{"compound": "post-perovskite magnesium metagermanate", "system": "+2% biaxial strain parallel to (010), zero out-of-plane strain", "method": "DFT (r2SCAN)", "calculated band gap [eV]": 3.24, "experiment": "unstrained MgGeO3 (Pbca): optical gap = 5.68 eV (polycrystal, 295 K, diffuse reflectance)"}
{"compound": "B5N4P", "space_group": "No. 82", "method": "DFT (PBEsol)", "calculated smallest direct gap [eV]": 3.516}
{"compound": "Ru4RhAg", "space_group": "No. 187", "method": "DFT (PBEsol)", "bulk modulus [GPa]": 267}
{"compound": "Zn3Se2Te", "space_group": "No. 156", "method": "DFT-LDA", "mean electron mass [m_e]": 0.06}
{"compound": "In4BAs2PSb2", "space_group": "No. 8", "system": "-2.4% (001) biaxial strain", "method": "MACE-MPA-0 (machine-learned potential)", "volume [Å³/atom]": 27.1}
{"compound": "silver fluoride (AgF)", "space_group": "No. 194", "system": "+2.4% (0001) biaxial strain", "method": "LAK", "energy relative to the unstrained cell [meV/atom]": 1.856, "mean in-plane stress, positive in tension [GPa]": 1.078}
{"compound": "cubic BaZrO3", "space_group": "Pm-3m", "method": "DFT (r2SCAN)", "remark": "doubtful: two programs disagree under PBEsol", "static permittivity": 53.9, "experiment": "static permittivity = 43 (perovskite, 298 K)"}
{"compound": "Sr2Sn4Sb3As", "space_group": "No. 8", "method": "PET-OMAD-S (machine-learned potential)", "remark": "without LO-TO splitting", "top optical phonon [cm-1]": 159}
{"compound": "Cs4Cu3Ag", "space_group": "No. 25", "system": "-1% (001) biaxial strain", "method": "r2SCAN+D3(BJ)-ATM", "energy relative to the unstrained cell [meV/atom]": 0.543, "mean in-plane stress, positive in tension [GPa]": -0.224}
{"compound": "Cd3ZnS3Te", "space_group": "No. 156", "method": "DFT (r2SCAN)", "lattice constant a [Å]": 4.177, "lattice constant c [Å]": 13.83, "density [g/cm³]": 4.979, "mean distance to the nearest neighbour [Å]": 2.508}
{"compound": "BeCdSe2", "space_group": "No. 26", "method": "DFT (r2SCAN)", "mean electron mass [m_e]": 0.17}
{"compound": "TiAu5", "space_group": "P-62m", "method": "DFT (r2SCAN)", "remark": "doubtful", "electron-phonon coupling constant λ": 0.503}